C12H8CuIN2 (P-1): calculated and measured properties

### Volume
| source | value | notes |
|---|---|---|
| r²SCAN+rVV10 | 11.29 Å³/atom | calculated |
| experiment | 11.80 Å³/atom | 293 K, diffraction |